Computed values

formula	space group	functional	result	observed
rhombohedral CaFe2PtO6	R3	r²SCAN	volume 11 Å³ per atom	-
orthorhombic RaBa2AsAt3	Pmmm	r²SCAN	net magnetic moment 0.0 μB per atom	-
triclinic Mn2Hg15O3	P1	r²SCAN	largest atomic moment 3.48 μB; magnetisation 0.00 T; size of the spin polarisation at Fermi level 0.0 %; lead of parallel spins over the best other order -94.6 meV per magnetic atom	-
tetragonal Ba4CaIn2Sb	I4/mcm	GGA-PBEsol	computed band gap 0.0 eV	-
monoclinic HgNO3	C2/m	r2SCAN+rVV10	net magnetic moment 0.0 μB per atom	-
tetragonal MnF2	I4/mcm	GGA-PBE	volume 12 Å³ per atom	MnF2 (P42/mnm): volume 13.11 Å³/atom (diffraction)
hexagonal K3YIr2O9	P63/mmc	r²SCAN	largest atomic moment 0.96 μB; magnetisation 0.00 T; lead of parallel spins over the best other order -196.9 meV per magnetic atom	-
MnGeO4	P21/c	r2SCAN+U	density 5.69 g/cm³	-
orthorhombic SmZn3	Pnma	GGA-PBE	formation energy -0.4 eV per atom	-
monoclinic Rb3K7Cd3O8	Cm	GGA-PBEsol	net magnetic moment 0.0 μB per atom	-
Co2AlSi2	Cmcm	r²SCAN	net magnetic moment 0.0 μB per atom	-
Li4MgSn2S7	Cc	r²SCAN	net magnetic moment 0.0 μB per atom	-
hexagonal ThIr3B2	P6/mmm	r²SCAN	volume 14 Å³ per atom	volume 13.84 Å³/atom (diffraction)
monoclinic Ge5O3(BO3)2Te4	C2	GGA-PBE	formation energy -1.3 eV per atom	-
orthorhombic Li3Sc3Ni2Sn3	Imm2	r²SCAN	volume 17 Å³ per atom	-
hexagonal NaZnSb	P63mc	GGA-PBE	net magnetic moment 0.0 μB per atom	-